First-principles data

We ran DFT-PBE on MnNbO4 (I-4m2, No. 119) and found that its magnetization M is 0.66 μB per atom. We ran DFT-r2SCAN on CrN2Ti (P6_3/mmc, No. 194) and found that its magnetization M is 0.51 μB per atom. When an isolated sheet of BrClFe is calculated with DFT-PBE, the magnetization M is 1.33 μB per atom. When GdRu2Si2 (I4/mmm) is measured, the saturation moment per atom is 1.4 μB (ThCr2Si2-type tetragonal, forced ferromagnetic, single crystal, 5 K, magnetization). When GdRu2Si2 (I4/mmm, No. 139) is calculated with r²SCAN+rVV10, the magnetization M is 1.44 μB per atom. When AuLaNi4 (P-6m2, No. 187) (using the LaNi4Cu cell parameters) is calculated with optB88-vdW, the magnetization M is 0.14 μB per atom. We ran DFT-r2SCAN on BaSrRu2O6 (Imm2) (+2% biaxial strain in the (001) plane) and found that its magnetization M is 0.40 μB per atom. When LuMn6Sn6 (P6/mmm) (on the lattice of LuRe6Sn6) is calculated with DFT-PBE, the magnetization M is 1.04 μB per atom. We ran HSEsol on KLiMn3O6 (C2) (remark: doubtful: the run may have ended in a false, metastable or unconverged electronic or spin state) and found that its magnetization M is 0.45 μB per atom. We ran DFT-PBEsol on zinc-blende nickel oxide and found that its magnetization M is 0.85 μB per atom. When NbO6RuSr2 (P4/mmm, No. 123) is calculated with DFT-r2SCAN, the magnetization M is 0.10 μB per atom. When CMn3Zn (cubic perovskite, Pm-3m) is measured, the saturation moment per atom is 0.942 μB (ferromagnetic cubic phase, extrapolated from 231 K). We ran RPBE on CMn3Zn (Pm-3m, No. 221) (FM state) and found that its magnetization M is 1.37 μB per atom. When Al3FeLa4O12 (Im-3m, No. 229) (+2.4% biaxial strain in (001), no Poisson relaxation) is calculated with DFT-r2SCAN, the magnetization M is 0.25 μB per atom. When rock-salt europium telluride (Fm-3m, No. 225) is calculated with DFT-PBE, the magnetization M is 3.49 μB per atom. We ran vdW-DF-cx on MoCrTe4 (P-6m2) (+1.5% shear strain between [11-20] and [1-100]) and found that its magnetization M is 0.34 μB per atom. As measured, FeNi (alloy, Fm-3m) at ambient pressure has a saturation moment per atom of 1.64 μB (magnetic induction). We ran DFT-PBE on FeNi (Pm-3m, No. 221) (at 5 gigapascals) and found that its magnetization M is 1.74 μB per atom. We ran SCAN on CoMoTa (P3m1, No. 156) and found that its magnetization M is 0.74 μB per atom.